First-principles data

InGaZnO₄ in the amorphous state, O vacancy (charge +1; the missing O was bonded to 2 In and 1 Zn; nearest metals In at 1.9 Å, In at 1.9 Å, Zn at 2.9 Å, Zn at 3.4 Å and Ga at 3.6 Å) by HSE06 on r2SCAN geometries (remark: not checked against measurements; a learned potential made the glass; this form is never the stable one in HSE06) → standard deviation of the whole ESR pattern from In, Ga and H hyperfine splittings 274.2 mT, standard deviation of the whole ESR pattern from In, Ga and H hyperfine splittings (without the nucleus that adds most) 123.8 mT, participation ratio of the spin (as a share of a cell of about 170 atoms) 0.042
wurtzite Al0.75Sc0.25N with Mg on 2.08% of the cation sites and Si on 2.08% of the cation sites, stress-free, one quasi-random Al34Sc12SiMgN48 cell by r2SCAN+rVV10 → mean Born effective charge of Si (perpendicular to c) 3.22 e, mean Born effective charge of Si (along c) 3.38 e, mean Born effective charge of N (perpendicular to c) -2.70 e, mean Born effective charge of N (along c) -2.86 e
gallium monoarsenide (GaAs) in F4̄3m, cubic, ordered alloy with P substituting for 1 of 4 As atoms, neutral Ga₄As₃P supercell, space group P4̄3m, (111)[112̄] shear, all other stress components relaxed by r2SCAN meta-GGA → distance between the Ga-As neighbours that the load stretches most (at 17.5% shear strain) 2.481 Å, distance between the Ga-As neighbours that the load stretches most (at 21% shear strain) 2.491 Å, distance between the Ga-As neighbours that the load stretches most (at 24.5% shear strain) 2.504 Å, distance between the Ga-As neighbours that the load stretches most (at 28% shear strain) 2.516 Å, distance between the Ga-As neighbours that the load stretches most (at 31.5% shear strain) 2.532 Å, distance between the Ga-As neighbours that the load stretches most (at 35% shear strain) 2.549 Å
reaction Ru(cymene)(chd)* → Ru(chd)* + cymene* on Ru(0001) precovered with 10.1 H per nm², 1.59 nm² cell, chd: 1,3-cyclohexadiene, cymene: p-cymene by harmonic transition-state theory on rev-vdW-DF2 (remark: this method missed its lab check on clean surfaces' barriers; the search may have missed a lower arrangement of the layer; the path may rise further; any barrier to entering the layer is left out; only an estimate, as no saddle converged; may be too fast, as any rise to the separated fragments isn't counted) → log10 of the reaction probability per collision from the gas (300 °C, if the layer doesn't block it) -1.1
gas-phase reaction Si3H8 → SiH3SiHSiH3 + H by a collision-limit estimate on CCSD(T)//PBE0-D3(BJ) with Lindemann falloff (remark: not checked against measurements) → log10 of an upper bound on the rate constant in s⁻¹ (300 °C, in 100 Pa of N2) -15.8
niobium diboride (NbB₂) in P6/mmm, hexagonal by optB86b-vdW on r2SCAN geometries → formation energy -0.74 eV/atom; vs measured: formation enthalpy -180 kJ/mol (give or take 0.016, one of five measurements, from −0.60 to −0.85 eV, at 298 K)
Mo_6 on Si(111):CH₃, one CH₃ per outermost Si atom, best structure from the search, no reaction with the substrate by GGA-PBEsol (remark: the same calculation in r2SCAN+rVV10 missed its lab check; rests on an intact structure that is metastable against reacting with the surface) → energy per atom relative to the bulk metal 3.11 eV, binding energy per atom against free atoms (positive if bound) 4.01 eV, energy to split into adsorbed clusters of 4 and 2 atoms 6.05 eV, energy to split into adsorbed clusters of 3 and 3 atoms 7.06 eV
Ca1 Ge2 Rh2 in I4/mmm, tetragonal by GGA-PBEsol (remark: not checked against measurements) → squared Drude plasma energy (along a) 14.1 eV², squared Drude plasma energy (along c) 27.3 eV²